Computed values

When V2WOs2Si in P4/mmm is calculated with PBEsol, the V/N is 13.3 A^3/atom.

We ran r2SCAN on NaHfS2 in R-3m and found that its V/N is 19.4 A^3/atom.

When HgAl$_2$S$_4$ in Fd$\bar{3}$m, no. 227 is calculated with r2SCAN, the V/N is 19.6 A^3/atom. As measured, HgAl2S4 (I-4) has a volume of 22.07 Å³/atom (diffraction).

When LiBiTe$_2$ in P4mm, no. 99 is calculated with r2SCAN, the V/N is 31.4 A^3/atom.

We ran r2SCAN+rVV10 on KSbCl$_6$ in C2/c, no. 15 and found that its V/N is 26.6 A^3/atom.

We ran r2SCAN+rVV10 on In10Pb3Te3 in I4/mmm and found that its V/N is 29.3 A^3/atom.

When Ti$_4$MoSb in P3m1, no. 156 is calculated with r2SCAN, the V/N is 17.1 A^3/atom.

We ran BEEF-vdW on CaRhP in Pnma, no. 62 and found that its V/N is 17.8 A^3/atom.

We ran r2SCAN+rVV10 on KSrIr in P$\bar{3}$m1, no. 164 and found that its V/N is 43.8 A^3/atom.

We ran r2SCAN on KTe in P63/mmc and found that its V/N is 41.6 A^3/atom. When KTe (P-62m) is measured, the volume is 43.66 Å³/atom (diffraction).

When TlAlV$_2$O$_8$ in C2/m, no. 12 is calculated with r2SCAN, the V/N is 12.6 A^3/atom.

When RbSr3BiO6 in R-3c is calculated with r2SCAN, the V/N is 16.5 A^3/atom.

We ran r2SCAN+rVV10 on SrAl$_2$As$_2$ in R$\bar{3}$m, no. 166 and found that its V/N is 24.6 A^3/atom.

When K$_4$Ba$_2$As$_2$O in I4/mmm, no. 139 is calculated with r2SCAN+rVV10, the V/N is 29.1 A^3/atom.

We ran r2SCAN+rVV10 on EuAgCl4 in I41/a and found that its V/N is 24.9 A^3/atom.

We ran r2SCAN on WRe$_2$Se$_4$ in P$\bar{1}$, no. 2 and found that its V/N is 21.6 A^3/atom.

When BaRhPd in Imma is calculated with r2SCAN, the V/N is 20.8 A^3/atom.

We ran r2SCAN on Mg5ScAl7Si5N18 in P1 and found that its V/N is 10.7 A^3/atom.

We ran r2SCAN+rVV10 on YGeI in P$\bar{3}$m1, no. 164 and found that its V/N is 29.4 A^3/atom.

When CsRbS in Pnma, no. 62 is calculated with r2SCAN+rVV10, the V/N is 36.3 A^3/atom.

We ran r2SCAN+rVV10 on Lu$_2$CBi in P6$_3$/mmc, no. 194 and found that its V/N is 20.6 A^3/atom.

We ran r2SCAN on GeF$_2$ in P4$_1$2$_1$2, no. 92 and found that its V/N is 16.4 A^3/atom. Measurements on GeF2 (P212121) find a volume of 16.73 Å³/atom (diffraction).

We ran r2SCAN on CaLuPd$_2$ in Fm$\bar{3}$m, no. 225 and found that its V/N is 20.5 A^3/atom.

We ran r2SCAN on LiTiIr$_2$ in P4/mmm, no. 123 and found that its V/N is 13.5 A^3/atom.